Calculated properties

Crystal  Space group  System  Theory  Remark  Result  experimental value
VNCl  Pmmn  -  r2SCAN+rVV10  the magnetic order is undecided  net magnetic moment 0.32 μB per atom  -
CsFe2S3  Cmcm  -  r2SCAN  -  volume 26.2 Å³ per atom  volume = 25.18 Å³/atom (diffraction)
Li2Ga2O(BO3)2  C2  -  HSE06  -  formation energy -2.27 eV per atom  -
Li6CoAl3  P4mm  -  PBE  -  largest atomic moment 0.52 μB; magnetisation 0.03 T; size of the spin polarisation at Fermi level 10 %; lead of parallel spins over the best other order 0.0 meV per magnetic atom  -
Sc2NiGa3  P63/mmc  -  r2SCAN  -  formation energy -0.63 eV per atom  -
HoTm3O6  R3  -  PBE  -  volume 14.2 Å³ per atom  -
RbMnBr3 (rubidium manganese tribromide)  Pm-3m  element: Mn  r2SCAN+U+V (U and V by linear response)  -  largest moment of an atom by r2SCAN+U+V 4.59 μB  -
Li3Mo2N4  R-3m  -  r2SCAN  -  formation energy -0.64 eV per atom  -
Hg2CdSe2Cl2  I212121  -  PBE  -  calculated band gap 2.08 eV  -
LiAlGeO4  Imma  -  HSE06  -  calculated least direct gap 5.97 eV  -
NiV2S4  C2/m  -  PBE  -  shear modulus 58 GPa; Young's modulus 146 GPa  -
BeB2O4  Cc  nonmagnetic calculation  r2SCAN  -  volume 7.1 Å³ per atom  -